Simulation summary

[DD-RSH-CAM with spin-orbit coupling] chalcopyrite cadmium germanium diphosphide (No. 122): theoretical band gap Eg = 1.7 eV [expt.: band gap 1.72 eV (chalcopyrite)]
[HSE06+D3] CuZn2GaTe4 (I-42m): theoretical band gap Eg = 1.9 eV
[DFT-HSE06] monoclinic Ca2C3 (No. 12): theoretical band gap Eg = 1.8 eV
[DFT-HSE06] tetragonal β-bismuth sesquioxide: theoretical band gap Eg = 2.9 eV [expt.: optical gap 2.27 eV (from a Tauc plot for an indirect gap, at an unstated temperature, by diffuse reflectance, on a powder)]
[r2SCANh] Ag15CuNbP15N32 (I-4): theoretical band gap Eg = 2.7 eV
[r2SCAN+rVV10] trigonal Au (gold) (No. 147): theoretical band gap Eg = 0.0 eV [expt.: Au (Fm-3m): band gap 0 eV (a metal, no gap)]
[DFT-HSE06] triclinic Al16P8I13Br11 (No. 1): theoretical band gap Eg = 2.8 eV
[DFT-HSE06] cubic Zn2Si3O8 (No. 212): theoretical band gap Eg = 6.1 eV
[DFT-HSE06] HfZrO4 (P-1): theoretical band gap Eg = 5.4 eV
[DFT-HSE06] orthorhombic GdLuAcO3N (No. 62): theoretical band gap Eg = 2.5 eV
[DFT-HSE06] monoclinic Ca4Ga4Al2O12(O2) (No. 5): theoretical band gap Eg = 4.5 eV
[DD-r2SCANH with spin-orbit coupling] tetragonal Li4Cu2SbAsS8 (No. 81): theoretical band gap Eg = 2.5 eV
[DFT-HSE06] orthorhombic Cs3Cu2Cl5 (No. 62): theoretical band gap Eg = 4.1 eV
[DFT-HSE06] orthorhombic Pb2TiO2F4 (No. 41): theoretical band gap Eg = 4.2 eV
[DFT-HSE06] orthorhombic Ba2CdHfO5 (No. 51): theoretical band gap Eg = 2.3 eV
[DFT-HSE06] cubic CaB6 (calcium boride) (No. 221): theoretical band gap Eg = 0.3 eV [expt.: band gap 1.15 eV (cubic hexaboride, single crystal, ARPES combined with RIXS and x-ray absorption)]
[r2SCAN+rVV10] monoclinic Cs6Pb5InBr18 (No. 4): theoretical band gap Eg = 0.2 eV
[DFT-HSE06] CsBa2La4Al3Ti2Ta2O22 (P21/c): theoretical band gap Eg = 3.6 eV
[DFT-HSE06] SbF3 (Ama2): theoretical band gap Eg = 5.9 eV [expt.: optical gap 4.3 eV (UV-vis-NIR absorption edge)]
[DFT-HSE06] trigonal Sr6Cr2Ge3MoO18 (No. 164): theoretical band gap Eg = 2.2 eV
[DFT-HSE06] monoclinic Hg2ZnTe3 (No. 9): theoretical band gap Eg = 0.7 eV
[DD-RSH-CAM with spin-orbit coupling] BeZn2Si3As6 (Fdd2): theoretical band gap Eg = 1.6 eV
[HSEsol] triclinic EuGe16Te31 (No. 1): theoretical band gap Eg = 0.9 eV
[DFT-HSE06] monoclinic CsGa3Te4 (No. 10): theoretical band gap Eg = 1.3 eV